Calculated properties

CuAu-ordered GaAlN2 in P-4m2 by PET-OMAD-S (machine-learned potential) → volume per atom 10.9 Å³/atom
Mg3Zn3S2Se4 in Cm by DFT-PBEsol → Debye temperature from elastic constants 272.9 K, hole effective mass m_h* harmonically averaged over directions 0.408 mₑ
magnesium vanadium oxide Mg2VO3 in C2/m, no. 12 by HSE12 → theoretical E_gap 3.47 eV
intermetallic Zr4AgAl3 in Pmmm, no. 47 by DFT (r2SCAN) → D_calc 5.919 g cm⁻³, average nearest-neighbor distance ⟨d_NN⟩ 2.991 Å, a 4.172 Å, cell length b 4.314 Å, c-axis lattice parameter 8.631 Å, average distance from the Zr site to its 8 nearest neighbors 3.000 Å
hafnium disulfide in R-3m, no. 166, under 1.5 GPa pressure by rev-vdW-DF2 → volume per atom 21.8 Å³/atom
ordered Sc0.5Al0.5BN2 in Pm, no. 6 by DFT (r2SCAN) → relative permittivity ε_r (electronic contribution, averaged over directions) 5.630, long-wavelength index of refraction (isotropic average) 2.373
Y2SeOF2 in P4mm, no. 99 by RPA@r2SCAN (remark: doubtful: the cell and its end members may not have kept one structure) → enthalpy of mixing ΔH_mix from the P4/nmm end members YOF and YSeF 304.2 meV/atom
Nb6CN5 in P-31m, no. 162 by PET-MAD-S 1.6 (machine-learned potential) → volume per atom 10.8 Å³/atom
Be4Si3CN8 in C2, no. 5 by DFT (r2SCAN) → static ε_r 8.6
ordered Mg0.5Cd0.25Zn0.25S in Cm, no. 8 by r2SCAN+D3(BJ)-ATM → effective mass of electrons 0.23 mₑ
In3AsS3 in Cm, no. 8 by DFT-PBEsol → volume per atom 27.5 Å³/atom
TiRh7 in Fm-3m by DFT-PBEsol → volume per atom 13.6 Å³/atom
intermetallic ScRhAu4 in C2/m, no. 12 by DFT-PBEsol → v_L (polycrystal) 3.920 km s⁻¹, transverse sound velocity v_t of the polycrystalline aggregate 1.795 km s⁻¹, Debye temperature from elastic constants 236.2 K
Ca2Pd2CoNiP4 in C222, no. 21 by DFT-PBEsol → incompressibility 128 GPa
SrAgGa3 in Fmm2 by DFT-PBEsol → DOS within ~0.4 eV of E_F 0.360 states/eV per atom, max. Γ phonon freq. (computed cell) 207.2 cm⁻¹
Al3N2P in Imm2, no. 44, +1.6% biaxial strain parallel to (001) by DFT (r2SCAN) → volume per atom 13.2 Å³/atom
rubidium bismuth indium chloride RbBiIn2Cl6 in R3, no. 146 by hybrid DFT (HSE06) → enthalpy of formation -1.19 eV per atom
ordered Ge0.125Si0.875C in F-43m, no. 216 by hybrid DFT (HSE06) → theoretical min. direct gap 2.307 eV
intermetallic Ta3W2Mo in Cmmm, no. 65 by DFT-PBEsol → DOS within ~0.4 eV of E_F 0.656 states/eV per atom, Hill shear modulus 98.04 GPa, Hill Young's modulus E_H 260.9 GPa, max. Γ phonon freq. (computed cell) 233.8 cm⁻¹, enthalpy of mixing ΔH_mix from the Cmmm end members W5Mo and Ta5Mo -111.7 meV/atom, isotropic Poisson ratio (VRH) 0.331
Al4Sb3N in Cm, no. 8 by DFT (LDA) → DOS within ~0.4 eV of E_F 0.234 states/eV per atom
AlBAs2 in R3m, no. 160, under 5 GPa pressure by CHGNet 0.3.0 (machine-learned potential) (remark: without LO-TO splitting) → highest Γ-point phonon frequency 540 cm⁻¹
lutetium gallium nitride LuGa4N5 in I4/m, no. 87 by DFT (r2SCAN) → effective mass of electrons 0.27 mₑ
Y2Ag2Se3S in Cm by DFT (r2SCAN) → shortest Y–X distance (X in the first shell) 2.761 Å, longest center-to-vertex distance in the Y coordination polyhedron 2.889 Å
Y4RuAg3 in P4/mmm by PET-OMat-S (machine-learned potential) → incompressibility 73 GPa
HgBe4Se2Te3 in R3m, no. 160 by hybrid DFT (HSE06) → enthalpy of formation -0.47 eV per atom
L12 TiPd3 by DFT-PBEsol → DOS within ~0.4 eV of E_F 0.872 states/eV per atom, max. Γ phonon freq. (computed cell) 256.1 cm⁻¹
zinc telluride in P6_422, no. 181 by LAK → theoretical E_gap 0.96 eV [experiment: ZnTe (F-43m): band gap = 2.39 eV (2 K)]
Sb2O2S in P2_1/m, no. 11 by r2SCAN+D3(BJ) → average bond length from S to its 2 closest atoms 2.435 Å
hafnium niobium titanium carbide HfNbTi2C4 in Cmmm, no. 65 by DFT (r2SCAN) → theoretical E_gap 0.00 eV
tin lead germanide Sn3PbGe8 in Cm, no. 8 by DFT (r2SCAN) → DOS within ~0.4 eV of E_F 0.103 states/eV per atom, Hill shear modulus 34.98 GPa, Hill Young's modulus E_H 86.62 GPa, max. Γ phonon freq. (computed cell) 274.1 cm⁻¹, enthalpy of mixing ΔH_mix from the Imma end members SnGe2 and PbGe2 7.742 meV/atom, isotropic Poisson ratio (VRH) 0.238
lanthanum copper antimonide LaCuSb in P6_3/mmc, no. 194 by optB88-vdW → DOS within ~0.2 eV of E_F 0.893 states/eV per atom
MgZnSn2As4 in I-4, +2% biaxial strain in the (100) plane, other dimensions held by DFT (r2SCAN) → average nearest-neighbor distance ⟨d_NN⟩ 2.567 Å, shortest Zn–X distance (X in the first shell) 2.518 Å, longest center-to-vertex distance in the Zn coordination polyhedron 2.520 Å